Computed values

rhombohedral Sc$_{2}$AlBiO$_{6}$ (R3) (R3 order with 25% unlike pairs) was studied in PBEsol, where its volume per atom equals 11.5 Å³ per atom.

hexagonal Co$_{2}$Ni$_{2}$SiGe (P$\bar{6}$m2) was studied in PET-OMat-S (machine-learned potential), where its B$_{0}$ equals 201 GPa.

Within PBEsol, orthorhombic PbGeSSe (Pmc2$_{1}$) is found to have a ρ$_{calc}$ of 6.912 g/cc, an average nearest-neighbor distance ⟨d$_{NN}$⟩ of 2.532 Å, a length of lattice vector a of 4.018 Å, a lattice constant b of 4.166 Å, a unit cell dimension c of 11.22 Å and a mean bond length between the Pb site and its 3 nearest neighbours of 2.885 Å.

cubic BaSnO$_{3}$ (-2.4% biaxial strain in the (110) plane) was studied in rigid-ion Morse (force field) (remark: without LO-TO splitting), where its highest phonon wavenumber at q = 0 (without LO–TO splitting) equals 744 cm⁻¹. As measured, BaSnO3 (cubic perovskite, Pm-3m) has a highest zone-centre phonon of 723 cm⁻¹ (single crystal, LO3 mode, flux-grown, far-IR spectroscopy).

Within r2SCAN, TaVN2 (P-6m2) (P-6m2 order with 100% unlike pairs) is found to have a DOS near E$_{F}$ (about ±0.4 eV) of 0.566 states/eV per atom and an energy relative to the P3m1 ordering of -8.177 meV atom⁻¹.

rhombohedral KRbGe$_{2}$O$_{3}$ (R$\bar{3}$m) was studied in LDA, where its volume per atom equals 18.5 Å³ per atom.

Within PBE+D3(BJ), BaS2 (Cmce) is found to have a total energy with respect to the I4/mmm structure of -21.47 meV atom⁻¹.

Within LDA, tetragonal SrNi$_{2}$Ge$_{2}$ (I4/mmm) (+3% uniaxial strain along [001], other dimensions held) is found to have a DOS near E$_{F}$ (about ±0.2 eV) of 0.641 states/eV per atom, an elastic strain energy of 5.118 meV atom⁻¹ and a σ (uniaxial, tension positive) of 3.081 GPa.

Within PBEsol, tetragonal CuIn$_{2}$PS$_{2}$ (I$\bar{4}$m2) (remark: doubtful: differences from other cells or methods may come from unequal k-meshes, smearings or other settings) is found to have a lowest q = 0 optical phonon frequency ν$_{opt}$ (minus sign if imaginary) of 54.01 cm⁻¹.

tetragonal NbAl$_{2}$ (I4/mmm) (at 3 GPa) was studied in LDA, where its calculated bandgap equals 0.00 eV.

Within PBEsol, Fe2PtPd (P4/mmm) (spins ferromagnetic) is found to have a magnetization M of 1.65 Bohr magnetons per atom.

Within MACE-MPA-0 (machine-learned potential), rhombohedral AlGaMgSe$_{4}$ (R3m) is found to have a lowest q = 0 optical phonon frequency ν$_{opt}$ (minus sign if imaginary) of 35.62 cm⁻¹.

tetragonal V$_{5}$B$_{2}$Si (I4/mcm) was studied in PBEsol, where its volume per atom equals 11.0 Å³ per atom. Experimentally, it has a volume of 11.38 Å³/atom (diffraction).

trigonal Li$_{2}$MnN$_{2}$ (P$\bar{3}$m1) was studied in PET-OMat-S (machine-learned potential), where its volume per atom equals 8.5 Å³ per atom.

Within PBE, tetragonal Cs$_{2}$RbF$_{3}$ (I4/mmm) is found to have a CBM effective mass of 0.45 m_0.

cubic Ba$_{3}$GeSe$_{4}$ (Pm$\bar{3}$m) (on the lattice of Ba3GeS4) was studied in PBEsol (remark: without LO-TO splitting), where its highest phonon wavenumber at q = 0 (without LO–TO splitting) equals 181 cm⁻¹.

MgCd2S3 (P63mc) (at 1.5 GPa) was studied in r2SCAN, where its length of lattice vector a equals 4.084 Å, its unit cell dimension c equals 19.88 Å, its ρ$_{calc}$ equals 3.993 g/cc, its average nearest-neighbor distance ⟨d$_{NN}$⟩ equals 2.477 Å, its distance from sulfur to the closest atom in its first coordination shell equals 2.429 Å and its largest S–ligand distance in the first coordination shell equals 2.532 Å.

rhombohedral MgZnSiGeO$_{6}$ (R3) (+3% biaxial strain in the (0001) plane) was studied in rigid-ion Morse (force field), where its elastic strain energy equals 24.99 meV atom⁻¹ and its direction-averaged in-plane stress σ$_{ip}$ (positive for tension) equals 13.45 GPa.

rhombohedral Co$_{2}$ZrTiO$_{6}$ (R3) was studied in SevenNet-l3i5 (machine-learned potential), where its volume per atom equals 11.3 Å³ per atom.

Within mBJ, cubic Na$_{6}$AsPO$_{8}$ (P23) (at 2.5 GPa) (remark: doubtful) is found to have a hole effective mass (harmonic mean over directions) of 8.236 m_0.

Within MACE-MPA-0 (machine-learned potential), rhombohedral MgOsO$_{3}$ (R$\bar{3}$) is found to have a lowest q = 0 optical phonon frequency ν$_{opt}$ (minus sign if imaginary) of -80.42 cm⁻¹.

rhombohedral SrGa$_{2}$TiO$_{6}$ (R32) was studied in r2SCAN, where its volume per atom equals 11.0 Å³ per atom.

Within PBE0, tetragonal ordered Cd$_{0.5}$Hg$_{0.5}$Te (P$\bar{4}$m2) is found to have a calculated direct band gap of 1.103 eV.

tetragonal Fe$_{3}$Pt$_{2}$Ni (P4/mmm) was studied in PBEsol (remark: not the ground state), where its volume per atom equals 12.8 Å³ per atom.